Computed values

crystal; symmetry; case; theory; remark; result; lab value
ordered Al1.5Ga0.5S3; R3; -; MACE-MPA-0+D3(BJ) (machine-learned potential); without LO-TO splitting; top zone-centre optical mode 389 cm-1; -
Zr4CoAu; I422; sheared by +1.2% between the [100] and [001] axes; PW91; -; D(E) averaged from about 0.2 eV below to about 0.2 eV above EF 1.300 states/eV per atom; -
CaFe2B2O6; I4/mcm; -; PBE+U; -; largest atomic spin magnetic moment 3.740 Bohr magnetons; -
Ca2InTaO6; I4/m; -; r2SCAN; doubtful; hole effective mass (harmonic mean over directions) 5.411 m_0; -
TaWSe2Te2; P3m1; under biaxial strain of +1% in the (0001) plane; rev-vdW-DF2; -; "D(E) averaged from about 0.2 eV below to about 0.2 eV above EF 0.518 states/eV per atom; strain energy Es 2.259 meV/atom; mean in-plane normal stress in the tension-positive convention 1.620 GPa"; -
ordered Zr0.25Ti0.75O2; Cm; under biaxial strain of -3% in the (100) plane; PBE; -; cell volume per atom 12.5 Å3/atom; -
Na2AsF; P-6m2; at 5 GPa; PET-OMat-S (machine-learned potential); -; cell volume per atom 18.3 Å3/atom; -
InAlO3; C2/m; -; PBEsol; -; theoretical band gap 1.89 eV; -
h-BN; -; +3% uniaxial deformation along [11-20], cell otherwise fixed; rev-vdW-DF2; -; wavenumber of the lowest-lying optical phonon at the Brillouin zone centre (negative if imaginary) 36.09 cm-1; -
ordered Cd0.5Hg0.5S; P3m1; under biaxial strain of +0.75% in the (0001) plane; PET-OMAD-S (machine-learned potential); -; "strain energy Es 0.813 meV/atom; mean in-plane normal stress in the tension-positive convention 0.692 GPa"; -
MgCdCu2O4; P4mm; -; r²SCAN+rVV10; -; "a-axis lattice constant 3.893 angstrom; c-axis lattice parameter 6.689 angstrom; volumetric mass density 5.370 g/cc; mean nearest-neighbour (NN) spacing 1.987 angstrom; shortest Mg nearest-neighbour distance 1.948 angstrom; distance from Mg to its farthest first-shell neighbor 1.948 angstrom"; -
NaCl-type InP; -; -; PBE; -; "D(E) averaged from about 0.2 eV below to about 0.2 eV above EF 0.556 states/eV per atom; ⟨vF⟩ 7.052 10⁵ m/s; VRH shear modulus G 35.34 GPa; E_Hill 91.52 GPa; total energy per atom referenced to the wurtzite (B4) structure 237.8 meV/atom; ν_VRH 0.295"; InP (F-43m): shear modulus = 34.3 GPa (isotropic average of measured elastic constants), Young's modulus = 89 GPa, Poisson's ratio = 0.36